formula; space group; case; method; remark; result; measured
Y2SnTe4; C2/m; -; DD-RSH-CAM; -; theoretical electronic band gap 0.9 eV; -
Nb₅Cr; Cmmm, No. 65; -; DFT (LDA); doubtful: it includes the strain energy of another functional's geometry; ΔE_f 0.1 eV atom⁻¹; -
ZnPbF₆; R-3, No. 148; -; PBE0+SOC; -; volume per atom 15 Å^3/atom; volume 13.86 Å³/atom (diffraction)
Ru₂RhCo; P2/m, No. 10; -; optB86b-vdW; -; Fermi-surface average of v_F 4.343 10⁵ m/s; -
BiGa3S2Te4; R3m; -; r2SCAN+D3(BJ); without LO-TO splitting; maximum zone-center phonon frequency (no LO-TO splitting) 260 cm^-1; -
ruthenium monoboride (RuB); Immm, No. 71; -; revTPSS; -; volume per atom 10 Å^3/atom; -
yttrium oxide (Y₂O₃); Pbcn, No. 60; under 5 GPa pressure; DFT-r2SCAN; -; static k value 17; Y2O3 (Ia-3): static permittivity 15 (gate dielectric)
HgZnSSe; P3m1; +3% biaxial strain in the (0001) plane; DFT-r2SCAN; doubtful: two programs disagree under PBEsol; "average lattice thermal conductivity at 300 K 1.031 W/mK; lattice thermal conductivity κ_⊥ (normal to c) at 300 K 1.119 W/mK; average lattice thermal conductivity of the isotopically pure crystal at 300 K 1.034 W/mK"; -
Nb₄Pd; C2/m, No. 12; -; MACE-MPA-0 (machine-learned potential); without LO-TO splitting; maximum zone-center phonon frequency (no LO-TO splitting) 200 cm^-1; -
La₃Ni₂Au; P4/mmm, No. 123; at the lattice parameters of Y₃Ni₂Au; BEEF-vdW; -; N(E) within ~0.2 eV of E_F 1.027 states/eV per atom; -
MgLaGa₂; P4/mmm, No. 123; -; optPBE-vdW; -; "N(E) within ~0.2 eV of E_F 0.513 states/eV per atom; G_VRH 31.80 GPa; isotropic Young's modulus in the Voigt–Reuss–Hill (VRH) scheme 78.50 GPa; C11 83.61 GPa; C12 16.95 GPa; C13 39.62 GPa"; -
arsenic trifluoride (AsF₃); Cmcm, No. 63; -; GW (G0W0@HSE06); -; theoretical electronic band gap 6.9 eV; -
CsRbOsO₂F₄; Cm, No. 8; -; B1WC; -; theoretical minimum direct band gap 2.926 eV; -
Na₂TiTeO₆; Fm-3m, No. 225; -; mBEEF; -; ΔE_f -2.1 eV atom⁻¹; -
SrRuIrGa₂; I-4m2, No. 119; -; SOGGA; -; volume per atom 19 Å^3/atom; -
In₄GaAl₃As₈; I-4m2, No. 119; -; DFT-PBEsol; -; CBM effective mass 0.03 m0; -